Calculated properties

NaCl-type strontium telluride, under uniaxial strain of -1% in the [111] direction
functional: GGA-PBEsol
computed band-gap energy: 1.53 eV
observed: unstrained SrTe (Fm-3m): smallest direct gap 3.6 eV (optical spectroscopy)

cubic calcium hafnate, P = 8 GPa
functional: GGA-PBE
a: 4.061 Å
mass per unit volume: 6.611 g/cm3
average distance from each atom to its closest neighbor: 2.199 Å
minimum first-shell coordination distance d_min of Ca: 2.871 Å
d_max from Ca to its first coordination shell: 2.871 Å
relative volume change: -4.293 %

rocksalt lanthanum monosulfide (Fm-3m, cubic)
functional: GGA-PBEsol
bulk elastic modulus: 91 GPa
observed: bulk modulus 89 GPa (powder, synchrotron X-ray diffraction in a diamond anvil cell)

intermetallic MnFe4Co3 (Pm, monoclinic)
functional: GGA-PBE
density of states within about 0.2 eV of the Fermi energy: 0.860 states/eV per atom
spin polarisation in the vicinity of the Fermi level: 2.79 %
largest atomic spin magnetic moment: 2.594 μ_B

Sr2PtTeO6 (I4/m)
functional: PW91+U
remark: doubtful: the gap is so narrow that the bands may be inverted
effective mass of electrons: 0.25 m_e

sodium copper selenide NaCuSe (P4/nmm, tetragonal), (110)-plane biaxial strain: +1.6%
functional: PET-MAD-S 1.6+D3(BJ) (machine-learned potential)
remark: without LO-TO splitting
highest optical phonon frequency at Γ: 207 cm-1

MnTe (P63/mmc), +1% biaxial strain in the (11-20) plane
functional: MACE-MPA-0 (machine-learned potential)
V/N: 24.2 A^3/atom
observed: unstrained MnTe (P63/mmc): volume 25.25 Å³/atom (diffraction)

CaF2-type cobalt disilicide
functional: optB88-vdW
E_f: -0.36 eV atom⁻¹
observed: formation enthalpy -24.6 kcal/mol (298 K)

ordered PbTe0.5S0.5 (R-3m, rhombohedral), (0001)-plane biaxial strain: +3%
functional: GGA-PBE
computed band-gap energy: 0.51 eV

intermetallic TaMoIr3Co3 (Amm2, orthorhombic)
functional: r²SCAN
density of states within about 0.2 eV of the Fermi energy: 0.682 states/eV per atom

lanthanum titanium iron silicide LaTiFe4Si4 (C2/m, monoclinic), under uniaxial strain of -1.5% in the [010] direction
functional: GGA-PBE
density of states within about 0.2 eV of the Fermi energy: 0.971 states/eV per atom
spin polarisation in the vicinity of the Fermi level: -22.14 %
E(ε) − E(0): 1.540 meV atom⁻¹
uniaxial tensile stress (negative in compression): -2.248 GPa

ordered AlTe0.5Se0.25S0.25 (P3m1, trigonal), P = 2 GPa
functional: PBE+D3(BJ)
remark: doubtful
static dielectric constant: 10.2

intermetallic Ag2Au7Sn2Bi (P3m1, trigonal), using the Ag2Cu7Sn2Bi cell parameters
functional: GGA-PBE
computed band-gap energy: 0.00 eV

KScSTe (R3m, rhombohedral), under uniaxial strain of +0.75% in the [11-20] direction
functional: GGA-PBE
computed band-gap energy: 0.75 eV

FeRhPtAl (Pmmm), at 1.5 GPa
functional: GGA-PBEsol
a: 3.377 Å
length of lattice vector b: 3.986 Å
lattice constant c: 3.987 Å
mass per unit volume: 11.79 g/cm3
average distance from each atom to its closest neighbor: 2.612 Å
minimum first-shell coordination distance d_min of Rh: 2.612 Å

ordered ZnS0.5Se0.5 (P4/mmm, tetragonal)
functional: GGA-PBEsol
density of states within about 0.2 eV of the Fermi energy: 0.224 states/eV per atom
G_Hill: 43.61 GPa
VRH-averaged elastic modulus E: 112.6 GPa
stiffness matrix element C11: 144.0 GPa
stiffness matrix element C12: 65.43 GPa
stiffness matrix element C13: 61.73 GPa

B4N3Sb (Imm2, orthorhombic)
functional: PBE+D3(BJ)
E_f: 0.12 eV atom⁻¹

γ-TiH (P42/mmc)
functional: PET-OMAD-S (machine-learned potential)
remark: without LO-TO splitting
highest optical phonon frequency at Γ: 1399 cm-1

Sc2In2BN5 (R3m, rhombohedral)
functional: r²SCAN
computed band-gap energy: 1.32 eV

gold copper germanide AuCu3Ge4 (P2/m, monoclinic), under uniaxial strain of -3% in the [100] direction
functional: DFT-LDA
density of states within about 0.2 eV of the Fermi energy: 0.335 states/eV per atom

MgZnGe2O6 (R3)
functional: PET-OMAD-S (machine-learned potential)
G_Hill: 78.75 GPa
VRH-averaged elastic modulus E: 205.4 GPa
stiffness matrix element C11: 346.7 GPa
stiffness matrix element C12: 144.7 GPa
stiffness matrix element C13: 88.97 GPa
stiffness matrix element C33: 262.7 GPa

GaAl3O6 (R3), +4.5% shear strain between [1-100] and [11-20]
functional: HSE
computed minimum vertical band gap: 6.333 eV
observed: GaAl3O6 (alloy, R-3c): band gap 7.88 eV (film, XPS energy-loss onset)

fluorite-type zirconium dihydride
functional: GGA-PBE
mass per unit volume: 5.573 g/cm3
average distance from each atom to its closest neighbor: 2.082 Å
a: 4.808 Å
average of the 8 shortest interatomic distances from the Zr site: 2.082 Å
observed: ZrH2 (fct, I4/mmm): density 5.61 g/cm³

CsCNS (Pnma)
functional: GGA-PBEsol
remark: doubtful
m_h* (harmonic average over directions): 4.438 m_e

AgCuIn (Cm), +3% biaxial strain in the (001) plane
functional: PBE+D3
density of states within about 0.4 eV of the Fermi energy: 0.245 states/eV per atom

kotulskite (palladium monotelluride) (P63/mmc, hexagonal)
functional: GGA-PBEsol
a: 4.159 Å
lattice constant c: 5.612 Å
mass per unit volume: 9.244 g/cm3
average distance from each atom to its closest neighbor: 2.781 Å
observed: a = 4.13, c = 5.66 Å (NiAs type, composition may deviate from nominal), density 9.18 g/cm³ (kotulskite, nickeline type)

intermetallic Cu2MnSn (Cmcm, orthorhombic), (100)-plane biaxial strain: -1.5%
functional: r²SCAN
a: 5.775 Å
length of lattice vector b: 9.532 Å
lattice constant c: 4.296 Å
mass per unit volume: 8.448 g/cm3
average distance from each atom to its closest neighbor: 2.649 Å
minimum first-shell coordination distance d_min of Cu: 2.620 Å

Mo (molybdenum) (Im-3m, cubic), (001)-plane biaxial strain: +0.8%
functional: MEAM (force field)
E(ε) − E(0): 3.209 meV atom⁻¹
average of the two in-plane principal stresses (tension taken as positive): 4.065 GPa

ordered Ge0.25Si0.75 (R3m, rhombohedral), (0001)-plane biaxial strain: -1%
functional: PET-OMat-S (machine-learned potential)
V/N: 20.8 A^3/atom

marcasite-type ruthenium diantimonide, (001)-plane biaxial strain: -1%
functional: GGA-PBEsol
remark: without LO-TO splitting
highest optical phonon frequency at Γ: 259 cm-1

ScB7N8 (Cm, monoclinic)
functional: PET-MAD-S 1.6+D3(BJ) (machine-learned potential)
E_f: -1.25 eV atom⁻¹

zirconium titanium palladium silicide ZrTiPdSi3 (Amm2, orthorhombic), using the ZrTiNiSi3 cell parameters
functional: GGA-PBE
computed band-gap energy: 0.00 eV